* ScGaN2 (space group P2/m, monoclinic): r2SCAN meta-GGA (remark: doubtful: it includes the strain energy of another functional's geometry) ΔH_f -1.16 eV atom⁻¹
* K2AgAs (space group Cmcm): r2SCAN meta-GGA computed largest energy gap near the Fermi level 1.480 eV, computed E_gap (HOMO-LUMO) 1.480 eV
* TiMoN2 (space group Pmm2, orthorhombic), neutral nitrogen vacancy defect (next to 4 Mo and 2 Ti), 32-atom supercell, elemental reference states: DFT (PBEsol) formation energy 4.08 eV
* MoWS4 (space group Cm, monoclinic): DFT-LDA computed band gap 0.74 eV [expt.: MoWS4 (alloy, P63/mmc): band gap 1.4 eV (photoluminescence at ambient conditions)]
* TaVO5 (space group P21/m), (010) surface, 9.3 Å film: DFT (PBEsol) EA 5.30 eV
* Sc2InY2N5 (space group Immm, orthorhombic): PET-MAD-S 1.6 (machine-learned potential) average volume per atom 13.0 Å³ per atom
* epsilon-TaN(10-10) surface (space group P-62m, hexagonal), 16.3 Å thin film: revPBE work function Φ 4.28 eV [expt.: TaN (phase not stated): work function 4.3 eV (film, approximate, gate metal)]
* Na2Sr6BiSbO12 (space group R-3, rhombohedral): PBE+D4 average volume per atom 15.1 Å³ per atom